First-principles data

α-MoO3 (No. 62); rev-vdW-DF2; formation energy -2.02 eV per atom; vs experiment: formation enthalpy -745.2 kJ/mol (molybdite, 298.15 K)
Ca2Ge (Pnma); revTPSS; lattice constant a 7.603 Å; lattice constant b 4.838 Å; lattice constant c 9.015 Å; vs experiment: a = 7.734, b = 4.834, c = 9.069 Å (diffraction, on the paper's own axes)
Rb4Ge(P2S6)2 (C2/c); PBE0; calculated band gap 4.11 eV; vs experiment: Rb4Ge(P2S6)2 (monoclinic): band gap 3.0 eV
TlHgCl3 (No. 62); r2SCAN; lattice constant a 9.277 Å; lattice constant b 4.393 Å; lattice constant c 14.036 Å; vs experiment: a = 9.16, b = 4.355, c = 14.04 Å (powder X-ray diffraction, on the paper's own axes)